Within DFT (LDA), LaBiFe2O6 (space group R3) (-2% biaxial strain in the (0001) plane) is found to have a magnetic moment of 0.00 μB/atom.
Within DFT (PBEsol), MnCoAl2 (space group P4/mmm) (-1.2% biaxial strain in the (110) plane) is found to have a magnetic moment of 0.37 μB/atom.
Within PW91, V2AlGaO6 (space group R3) is found to have a magnetic moment of 0.40 μB/atom.
AlTiO3 (space group P3m1) (on the lattice of AlYO3) was studied in MS2, where its magnetic moment equals 0.19 μB/atom.
Within WC, Fe2CoPd5 (space group P4/mmm) (+1.5% biaxial strain in the (100) plane, other dimensions held) is found to have a magnetic moment of 1.22 μB/atom.
Measurements on unstrained EuS (Fm-3m) find a saturation moment per atom of 3.5 μB (powder, SQUID magnetometry). rock-salt europium(II) sulfide (+0.8% uniaxial strain along [111]) was studied in TPSS, where its magnetic moment equals 3.47 μB/atom.
Bi2RuAlO6 (space group Fm-3m) (at 8 GPa) was studied in DFT (PBE) (remark: doubtful), where its magnetic moment equals 0.00 μB/atom.
CrNbF6 (space group I4/mmm) (+4.5% biaxial strain in the (001) plane) was studied in PBE+U, where its magnetic moment equals 0.38 μB/atom.
MnFe2 (space group Fmmm) (-4.5% biaxial strain in the (001) plane) was studied in DFT (PBEsol), where its magnetic moment equals 1.53 μB/atom.
A 2D sheet of PbCrTe3 was studied in DFT (PBEsol), where its magnetic moment equals 0.56 μB/atom.
CuMnO2 (space group P-1) (at 10 GPa) was studied in DFT (PBEsol), where its magnetic moment equals 0.00 μB/atom.
Within vdW-DF2, CoCrGe2 (space group P2_1) is found to have a magnetic moment of 0.24 μB/atom.
When unstrained CoPd (Fm-3m) is measured, the saturation moment per atom is 1.16 μB (extrapolated to 0 K and infinite field, magnetic induction). Within DFT (PBEsol), CoPd (space group Pmmn) (-0.75% biaxial strain in the (010) plane) is found to have a magnetic moment of 1.05 μB/atom.
In experiments on unstrained FeNi (alloy, Fm-3m), the saturation moment per atom is 1.64 μB (magnetic induction). FeNi (space group P4/mmm) (on the lattice of FePt) was studied in DFT (PBE), where its magnetic moment equals 1.76 μB/atom.
Mn3Pt3Ni2 (space group P4mm) was studied in DFT (LDA) (remark: not the ground state), where its magnetic moment equals 1.27 μB/atom.
Within hybrid DFT (HSE06), KCr3O8 (space group C2/m) (+2% uniaxial strain along [001]) is found to have a magnetic moment of 0.25 μB/atom.